Computed values

crystal & space group & system & functional & remark & result & expt. \\
\hline
ordered Ge0.1Si0.9 & Cm & - & DFT-r2SCAN & - & average volume per atom 20 Å^3/atom & - \\
Si(001) slab & - & H-passivated thin film, t = 8.2 Å & DFT (LDA) & - & γ (relative to bulk and molecular H2) 0.166 J m⁻² & - \\
RuMnP2 & Pmc2_1 & - & DFT-PBE & - & magnetic moment per atom 0.1 Bohr magnetons per atom & - \\
Ta3HfC4 & Pm-3m & N-on-C substitution (N_{C}) (next to 6 Ta), on 1 of 16 sublattice sites & DFT-r2SCAN & - & a-axis lattice constant 4.502 angstrom; avg. dopant–NN distance (6 neighbors) 2.336 angstrom; change in average atomic volume -0.093 % & - \\
tetragonal scheelite VBiO4 & I4_1/a & Ge-on-Bi substitution (Ge_{Bi}), on 1 of 4 sublattice sites & DFT-HSE06 & - & computed largest energy gap near the Fermi level 1.512 eV; computed energy of the lowest unoccupied state relative to the highest occupied state 1.512 eV; total spin magnetic moment of the cell 1 Bohr magnetons; maximum site-projected spin moment 0.149 Bohr magnetons & - \\
ordered In0.4Al0.6Sb0.4As0.6 & Cm & Si-on-Sb substitution (Si_{Sb}) (next to 1 Al and 3 In), on 1 of 6 sublattice sites & DFT (LDA) & doubtful: the moment doesn't fit the electron count, so bands are partly filled on this k-mesh & computed energy of the lowest unoccupied state relative to the highest occupied state 0.000 eV & - \\
ordered Sn0.5GeSi5.5C & Cm & - & optB88-vdW & - & D(E) averaged from about 0.4 eV below to about 0.4 eV above EF 0.157 states/eV per atom & - \\
ScGaN2 & Pmmn & (010) surface, 6.7 Å film & DFT-PBE & - & surface formation energy 0.9 J m⁻² & - \\
wurtzite GeC & P63mc & neutral C vacancy, 48-atom cell, Ge-rich & DFT-PBE & - & defect formation enthalpy ΔHf 3.6 eV & - \\
In3Sc4N7 & C2/m & neutral In-site vacancy (V_{In}) (site 2 of 2), 28-atom simulation cell, with respect to the elemental phases & DFT-PBE & doubtful & defect formation enthalpy ΔHf 4.3 eV & - \\
L12 Pt3Pd & - & - & EAM (force field) & - & polycrystalline shear wave velocity 1.824 km s⁻¹; Debye temperature (elastic) 249.6 K & - \\
chalcopyrite MgSiAs2 & I-42d & S substituting for As, 1 in 16 & DFT (LDA) & doubtful: it includes the strain energy of another functional's geometry & substitution energy E_sub -0.2 eV & - \\
ilmenite NbLiO3(11-20) slab & - & 7.8 Å thin film & HSE06@PBE & - & computed bandgap 5.7 eV & bulk NbLiO3 (ferroelectric, R3c): optical gap 3.78 eV (direct, optical absorption) \\
Sn2Si4C5Ge & P3m1 & neutral C-site vacancy (V_{C}) (site 2 of 5), calculated in a cell of 36 atoms & DFT (LDA) & - & D(E) averaged from about 0.4 eV below to about 0.4 eV above EF 0.151 states/eV per atom & - \\
ordered Mo0.75W0.25Te2 & - & nanosheet & revPBE & doubtful: it includes the strain energy of another functional's geometry & E_form -0.2 eV/atom & - \\
ordered SnSe0.5S1.5 & P-3m1 & - & r2SCAN+rVV10 & - & E_form -0.6 eV/atom & - \\
CuLaOS(100) slab & P4/nmm & 6.0 Å thin film & DFT-PBE & - & surface formation energy 0.7 J m⁻² & - \\
TaTiHfN3 & P3m1 & - & DFT (LDA) & - & D(E) averaged from about 0.2 eV below to about 0.2 eV above EF 0.371 states/eV per atom & - \\
willemite-II Si3N4 & - & - & DFT (LDA) & - & average volume per atom 9 Å^3/atom & Si3N4 (P63/m): volume 10.39 Å³/atom (150 K, diffraction) \\
ordered Sn0.5Si0.5O2 & C222_1 & - & DFT (LDA) & - & electron band mass 0.54 m_e & - \\
wurtzite AlAs(10-10) slab & - & 10.4 Å thin film & DFT-PBEsol & - & surface formation energy 0.7 J m⁻² & - \\
GeBi2Te4 & R-3m & sheet, 1 layer & rev-vdW-DF2 & - & EA 4.4 eV & - \\
orthorhombic Sb2Se3 & Pnma & - & DFT (LDA) & - & computed bandgap 0.7 eV & band gap 1.29 eV (orthorhombic, (Sb4Se6)n ribbons along c, single crystal, 300 K, optical absorption) \\
body-centered cubic Ta & - & vanadium on a lattice site, on 1 of 32 sublattice sites & DFT-PBE & - & D(E) averaged from about 0.4 eV below to about 0.4 eV above EF 1.307 states/eV per atom & - \\